DFT results

MnFeTi4O8 [F-43m], +2% biaxial strain in the (001) plane by DFT (PBEsol) => DOS near E$_F$ (about ±0.4 eV) 0.630 states/eV per atom, degree of spin polarisation around E$_F$ -42.49 %, maximum local spin moment 4.184 μB, strain energy 4.513 meV atom⁻¹, average in-plane normal stress (+ tensile, − compressive) 3.597 GPa
ScGa$_2$Y$_3$N$_6$ [C2/m], on the lattice of ScGa2In3N6 by PBE0 => calculated energy gap 2.60 eV
ordered Sn$_{0.75}$Si$_{0.25}$O$_2$ [Cmmm] by DFT (PBE) => unit cell dimension a 6.607 angstrom, b lattice parameter 6.622 angstrom, cell length c 6.229 angstrom, calculated density 6.242 g/cc, average distance from each atom to its closest neighbor 1.928 angstrom, smallest first-neighbour distance of oxygen 1.835 angstrom
PbGe$_3$ [P3m1] by DFT (LDA) => DOS near E$_F$ (about ±0.2 eV) 0.173 states/eV per atom, Voigt–Reuss–Hill shear modulus 34.02 GPa, VRH-averaged elastic modulus E 85.13 GPa, elastic modulus C$_{11}$ 103.7 GPa, elastic modulus C$_{12}$ 37.25 GPa, elastic modulus C$_{13}$ 27.75 GPa
Hf$_2$NbCN$_2$ [Imm2] by PET-MAD-S 1.6 (machine-learned potential) => atomic volume 11.6 A^3/atom
zincblende GaN, +1.6% uniaxial strain along [001] by GFN1-xTB (tight binding) (remark: without LO-TO splitting) => top zone-centre optical mode 406 cm⁻¹ [experiment: unstrained GaN (F-43m): highest zone-centre phonon = 552 cm⁻¹]
AuGaSeTe [P4/mmm] by MACE-MPA-0 (machine-learned potential) => Voigt–Reuss–Hill shear modulus 26.06 GPa, VRH-averaged elastic modulus E 69.10 GPa, elastic modulus C$_{11}$ 100.9 GPa, elastic modulus C$_{12}$ 63.72 GPa, elastic modulus C$_{13}$ 39.74 GPa, elastic modulus C$_{33}$ 108.6 GPa
4H-SiC, started as P63mc (form 1) by DFT (r2SCAN) => calculated min. direct gap 3.776 eV [experiment: SiC (cubic, F-43m): smallest direct gap = 6.0 eV (300 K)]